1. Hg$_{2}$CdCl$_{2}$F$_{4}$ (P$\bar{3}$m1): G₀W₀@r2SCAN minimum direct gap from r²SCAN-based G₀W₀ 3.78 eV, G₀W₀/r²SCAN gap difference E$_{g}$(direct) − E$_{g}$(fundamental) 0.00 eV
2. Ba$_{2}$LuSbO$_{6}$ (Fm$\bar{3}$m), start: r²SCAN: G₀W₀@r2SCAN minimum direct gap from r²SCAN-based G₀W₀ 6.01 eV, G₀W₀/r²SCAN gap difference E$_{g}$(direct) − E$_{g}$(fundamental) 0.00 eV
3. defect chalcopyrite mercury gallium selenide: G₀W₀@r2SCAN minimum direct gap from r²SCAN-based G₀W₀ 2.13 eV, G₀W₀/r²SCAN gap difference E$_{g}$(direct) − E$_{g}$(fundamental) 0.00 eV [observed: smallest direct gap 1.95 eV (thiogallate, 300 K, optical)]
4. Sr$_{3}$MgGe$_{2}$O$_{8}$ (C2/c), start: r²SCAN: G₀W₀@r2SCAN minimum direct gap from r²SCAN-based G₀W₀ 6.72 eV, G₀W₀/r²SCAN gap difference E$_{g}$(direct) − E$_{g}$(fundamental) 0.00 eV
5. Cs$_{2}$Te$_{5}$ (C2/m), start: r²SCAN: G₀W₀@r2SCAN minimum direct gap from r²SCAN-based G₀W₀ 1.40 eV, G₀W₀/r²SCAN gap difference E$_{g}$(direct) − E$_{g}$(fundamental) 0.23 eV
6. Rb$_{2}$BiSbTe$_{4}$ (P2/m), start: r²SCAN: G₀W₀@r2SCAN minimum direct gap from r²SCAN-based G₀W₀ 1.92 eV, G₀W₀/r²SCAN gap difference E$_{g}$(direct) − E$_{g}$(fundamental) 0.49 eV
7. Cs$_{2}$PdSb$_{2}$ (Cmcm), start: r²SCAN: G₀W₀@r2SCAN minimum direct gap from r²SCAN-based G₀W₀ 1.67 eV, G₀W₀/r²SCAN gap difference E$_{g}$(direct) − E$_{g}$(fundamental) 0.18 eV
8. AgAlS$_{2}$ (silver aluminium sulfide) (P3m1), start: r²SCAN: G₀W₀@r2SCAN minimum direct gap from r²SCAN-based G₀W₀ 3.19 eV, G₀W₀/r²SCAN gap difference E$_{g}$(direct) − E$_{g}$(fundamental) 0.11 eV [observed: AgAlS2 (chalcopyrite, I-42d): band gap 3.13 eV]
9. LaZnPO (P4/nmm): G₀W₀@r2SCAN minimum direct gap from r²SCAN-based G₀W₀ 1.67 eV, G₀W₀/r²SCAN gap difference E$_{g}$(direct) − E$_{g}$(fundamental) 0.00 eV [observed: band gap 1.5 eV (approximate)]
10. Mg$_{3}$P$_{2}$ (magnesium phosphide) (R$\bar{3}$c): G₀W₀@r2SCAN minimum direct gap from r²SCAN-based G₀W₀ 2.40 eV, G₀W₀/r²SCAN gap difference E$_{g}$(direct) − E$_{g}$(fundamental) 0.00 eV [observed: Mg3P2 (Ia-3): band gap 1.6 eV (approximate value)]
11. MgIn$_{2}$Se$_{4}$ (magnesium indium selenide) (R$\bar{3}$m), start: r²SCAN: G₀W₀@r2SCAN minimum direct gap from r²SCAN-based G₀W₀ 1.74 eV, G₀W₀/r²SCAN gap difference E$_{g}$(direct) − E$_{g}$(fundamental) 0.00 eV
12. AlWO4 (C2/m), start: r²SCAN: G₀W₀@r2SCAN minimum direct gap from r²SCAN-based G₀W₀ 2.76 eV, G₀W₀/r²SCAN gap difference E$_{g}$(direct) − E$_{g}$(fundamental) 0.05 eV
13. Tl$_{3}$(OH)$_{2}$Cl (C2/m), start: r²SCAN: G₀W₀@r2SCAN minimum direct gap from r²SCAN-based G₀W₀ 2.86 eV, G₀W₀/r²SCAN gap difference E$_{g}$(direct) − E$_{g}$(fundamental) 0.39 eV
14. CaTeO$_{4}$ (calcium tellurate) (Pbcn): G₀W₀@r2SCAN minimum direct gap from r²SCAN-based G₀W₀ 5.33 eV, G₀W₀/r²SCAN gap difference E$_{g}$(direct) − E$_{g}$(fundamental) 0.00 eV
15. PbF$_{2}$ (lead(II) fluoride) (P$\bar{3}$m1), start: r²SCAN: G₀W₀@r2SCAN minimum direct gap from r²SCAN-based G₀W₀ 5.37 eV, G₀W₀/r²SCAN gap difference E$_{g}$(direct) − E$_{g}$(fundamental) 0.97 eV [observed: PbF2 (CaF2 type, Fm-3m): band gap 5.0 eV (approximate)]
16. ZnAlAsTe (R3m): G₀W₀@r2SCAN minimum direct gap from r²SCAN-based G₀W₀ 2.22 eV, G₀W₀/r²SCAN gap difference E$_{g}$(direct) − E$_{g}$(fundamental) 0.00 eV
17. GaSbO4 (Cmmm), start: r²SCAN: G₀W₀@r2SCAN minimum direct gap from r²SCAN-based G₀W₀ 3.64 eV, G₀W₀/r²SCAN gap difference E$_{g}$(direct) − E$_{g}$(fundamental) 0.00 eV
18. CaMg$_{2}$As$_{2}$ (P$\bar{3}$m1): G₀W₀@r2SCAN minimum direct gap from r²SCAN-based G₀W₀ 2.87 eV, G₀W₀/r²SCAN gap difference E$_{g}$(direct) − E$_{g}$(fundamental) 0.37 eV
19. FePS (P2$_{1}$/c), start: r²SCAN: G₀W₀@r2SCAN minimum direct gap from r²SCAN-based G₀W₀ 1.31 eV, G₀W₀/r²SCAN gap difference E$_{g}$(direct) − E$_{g}$(fundamental) 0.11 eV
20. K2MoO3S (C2/m), start: r²SCAN: G₀W₀@r2SCAN minimum direct gap from r²SCAN-based G₀W₀ 5.47 eV, G₀W₀/r²SCAN gap difference E$_{g}$(direct) − E$_{g}$(fundamental) 0.00 eV
21. SnClF (P21/m), start: r²SCAN: G₀W₀@r2SCAN minimum direct gap from r²SCAN-based G₀W₀ 5.34 eV, G₀W₀/r²SCAN gap difference E$_{g}$(direct) − E$_{g}$(fundamental) 0.28 eV
22. K2VO2N (Cmce), start: r²SCAN: G₀W₀@r2SCAN minimum direct gap from r²SCAN-based G₀W₀ 3.40 eV, G₀W₀/r²SCAN gap difference E$_{g}$(direct) − E$_{g}$(fundamental) 0.00 eV
23. LiGe$_{2}$As$_{3}$ (Cc): G₀W₀@r2SCAN minimum direct gap from r²SCAN-based G₀W₀ 1.03 eV, G₀W₀/r²SCAN gap difference E$_{g}$(direct) − E$_{g}$(fundamental) 0.21 eV
24. Sr2GaNbO6 (I4/m): G₀W₀@r2SCAN minimum direct gap from r²SCAN-based G₀W₀ 5.46 eV, G₀W₀/r²SCAN gap difference E$_{g}$(direct) − E$_{g}$(fundamental) 0.00 eV [observed: band gap 3.8 eV (powder, diffuse reflectance)]